ordered Mg$_{0.25}$Hg$_{0.75}$Se in Amm2 was studied in ωB97X, where its computed band gap equals 4.5 eV.

As$_{4}$BiIn$_{8}$N$_{3}$ in P3m1 was studied in DFT-LDA, where its computed band gap equals 0.0 eV.

Cu$_{3}$Mg in Pmmn was studied in DFT-LDA, where its computed band gap equals 0.0 eV.

Within EV93, Cd$_{3}$STe$_{2}$ in Imm2 is found to have a computed band gap of 1.2 eV.

Within HSE06+D3, Al$_{2}$C$_{6}$Cl$_{10}$N$_{2}$S$_{4}$ in P$\bar{1}$ is found to have a computed band gap of 1.5 eV.

Within GW (G0W0 from r2SCAN), YAuOS in Cmme is found to have a computed band gap of 0.9 eV.

C$_{7}$H$_{5}$IO$_{2}$ in P2$_{1}$ (P = 1.5 GPa) was studied in HSE06+D3(BJ), where its computed band gap equals 2.9 eV.

Within HSE06+D3, ordered Al$_{0.25}$Ga$_{0.75}$Te$_{0.75}$Se$_{0.25}$ in Cm ((001)-plane biaxial strain: +1%, cell clamped out of plane) is found to have a computed band gap of 1.4 eV.

Pt$_{2}$SSe$_{5}$Ti in P3m1 was studied in rSCAN, where its computed band gap equals 0.0 eV.

Within MS-B86bl, Ni$_{3}$Sr$_{2}$ in P$\bar{3}$m1 is found to have a computed band gap of 0.0 eV.

Within DFT-LDA, ordered Ge$_{0.75}$Si$_{0.25}$ in P2$_{1}$/m (biaxially strained by +1% in the (001) plane) (remark: doubtful: the gap is so narrow that the bands may be crossed or inverted) is found to have a computed band gap of 0.0 eV.

Within revTPSS, Ge$_{2}$NbSi$_{2}$W in C2/m (biaxially strained by -0.8% in the (001) plane) is found to have a computed band gap of 0.0 eV.

Within HSE, ordered Cd$_{0.5}$Zn$_{0.5}$Se$_{0.25}$Te$_{0.75}$ in Amm2 is found to have a computed band gap of 1.3 eV.

Within SOGGA, KrF3 in P21/c (at 0.5 GPa) is found to have a computed band gap of 2.5 eV.

ScTaS4 in P2/m (+2.4% biaxial strain in the (100) plane) was studied in rVV10 (remark: doubtful: the gap is so narrow that the bands may be crossed or inverted), where its computed band gap equals 0.1 eV.

LaPb$_{2}$Ru$_{2}$Sr in P4mm (lattice fixed to that of SrLaRu$_{2}$Ge$_{2}$) was studied in r2SCAN+SOC, where its computed band gap equals 0.0 eV.

Experimentally, AgAlS2 (I-42d) has a band gap of 3.13 eV (single crystal, room-temperature gap). AgAlS$_{2}$ in P4$_{2}$/m was studied in GGA-PBEsol, where its computed band gap equals 2.9 eV.

B$_{2}$O$_{6}$PbSr in R$\bar{3}$ ((0001)-plane biaxial strain: +3%, cell clamped out of plane) was studied in HSE, where its computed band gap equals 3.3 eV.

Within HSE, ordered Cd$_{0.75}$Hg$_{0.25}$Se in R3m is found to have a computed band gap of 0.9 eV.

Al$_{3}$Ru$_{2}$ in I4/mmm was studied in HSE, where its computed band gap equals 0.0 eV.

ClCsI$_{5}$Nb in P1 was studied in HSE, where its computed band gap equals 1.3 eV.

BeCuGaSe$_{3}$ in Cc (biaxially strained by -1% in the (001) plane) was studied in HSE, where its computed band gap equals 2.3 eV.

IrPt2PdSi4 in Pm (+2% biaxial strain in the (010) plane) was studied in WC, where its computed band gap equals 0.0 eV.

Within HSE06+D3(BJ), BaVI4 in P2/m is found to have a computed band gap of 3.3 eV.